| Compound | Symmetry | Case | measured | Functional | Calculated band gap [eV] |
|---|---|---|---|---|---|
| Bi5Sb3 | R3m, rhombohedral | pressurized to 1.5 GPa | - | HSE06 hybrid DFT | 0.00 |
| Ag5Cl2PS4 | Amm2, orthorhombic | applied [001]–[100] shear of +1.12% | unstrained Ag5Cl2PS4 (Amm2): optical gap = 2.71 eV (at room temperature, by diffuse reflectance) | DFT (PBEsol) | 1.34 |
| S4TaW | Cm, monoclinic | ε = +3.6% along [100], all other strain components zero | - | PBE+D3(BJ) | 0.00 |
| LaN3O6 | R3m, rhombohedral | -2.4% (0001) biaxial strain | - | DFT (PBE) | 2.26 |
| Hf2TiS6 | P-3m1 | +1.6% biaxial strain in the (0001) plane, other dimensions held | - | DFT-LDA | 0.23 |
| B2Al3P4As | R3m | - | - | B3LYP | 1.82 |
| RuSbV | F-43m, cubic | same cell size and shape as NbRuSb | - | DFT (PBEsol) | 0.19 |
| ordered Hf0.25Zr0.75S2 | R-3m, rhombohedral | - | - | r2SCAN meta-GGA | 0.21 |